Calculated properties

* rhombohedral InGa₅P₆ (R3), Pᵢ⁰ center, 24-atom cell: optB88-vdW calculated maximum bandgap in the neighbourhood of the Fermi energy 0.321 eV, calculated HOMO-LUMO gap 0.000 eV
* K2HfH6 (P-62m), substitutional Rb on the K site, 1 out of 12: HSE06 calculated maximum bandgap in the neighbourhood of the Fermi energy 4.844 eV, calculated HOMO-LUMO gap 4.844 eV
* ZrPtS3Te (P3m1), Fe substituting for Pt, 1 in 4: CAM-B3LYP (remark: doubtful: the moment doesn't fit the electron count, so bands are partly filled on this k-mesh) calculated maximum bandgap in the neighbourhood of the Fermi energy 0.215 eV, calculated HOMO-LUMO gap 0.000 eV, total magnetic moment per cell 2.5 μB, maximum local spin moment 2.837 μB
* hexagonal GeC (P6₃/mmc): HSE06 calculated maximum bandgap in the neighbourhood of the Fermi energy 1.056 eV, calculated HOMO-LUMO gap 1.056 eV
* Cd5ZnSe5Te (Pmm2), Au substituting for Cd (site 5 of 5), 1 in 10: HSE06 calculated maximum bandgap in the neighbourhood of the Fermi energy 1.015 eV, calculated HOMO-LUMO gap 0.000 eV
* Tl4Br3At (Cmmm), In substituting for Tl (next to 2 At and 4 Br), 1 in 16: HISS calculated maximum bandgap in the neighbourhood of the Fermi energy 2.413 eV, calculated HOMO-LUMO gap 2.413 eV
* CaGe3S4 (Pm): rVV10 calculated maximum bandgap in the neighbourhood of the Fermi energy 0.780 eV, calculated HOMO-LUMO gap 0.780 eV
* rhombohedral Ga₃Al₅P₇As (R3m), Zn_Ga center (site 1 of 3), 1 in 9: HSE06 (remark: doubtful: the k-mesh, or the interpolation on it, may be too coarse) calculated maximum bandgap in the neighbourhood of the Fermi energy 2.030 eV
* tetragonal WO₃ (P-42₁m): DD-r2SCANH calculated maximum bandgap in the neighbourhood of the Fermi energy 3.069 eV, calculated HOMO-LUMO gap 3.069 eV [experimental value: WO3 (P21/c): band gap 2.7 eV (n-type)]
* orthorhombic Bi₂Al₄O₉ (Pbam), In_Al center (6-fold site), 1 in 8: GW (G0W0 from r2SCAN) calculated maximum bandgap in the neighbourhood of the Fermi energy 4.597 eV, calculated HOMO-LUMO gap 4.597 eV
* orthorhombic Sc₅In₃N₈ (Cmmm): HSE06 calculated maximum bandgap in the neighbourhood of the Fermi energy 1.840 eV, calculated HOMO-LUMO gap 1.840 eV
* weberite-type MgAg₂InF₇, Cd_In center, 1 in 4: SOGGA11 calculated maximum bandgap in the neighbourhood of the Fermi energy 2.636 eV, calculated HOMO-LUMO gap 0.000 eV
* antiperovskite Na₃TeH: LDA calculated maximum bandgap in the neighbourhood of the Fermi energy 2.718 eV, calculated HOMO-LUMO gap 2.718 eV
* trigonal BaHfAs₂O₈ (P-3), Bi_As center, 16.7% Bi: HSE06 calculated maximum bandgap in the neighbourhood of the Fermi energy 3.805 eV, calculated HOMO-LUMO gap 3.805 eV
* monoclinic Lu₂ZnO₄ (C2/m): HSE06 calculated maximum bandgap in the neighbourhood of the Fermi energy 4.451 eV, calculated HOMO-LUMO gap 4.451 eV
* vacancy-ordered double perovskite Cs₂TeBr₆, Se_Br center, 1 in 24: DSH calculated maximum bandgap in the neighbourhood of the Fermi energy 1.911 eV, total magnetic moment per cell 1 μB, maximum local spin moment 0.279 μB [experimental value: undoped Cs2TeBr6 (Fm-3m): optical gap 1.9 eV (powder, absorption edge)]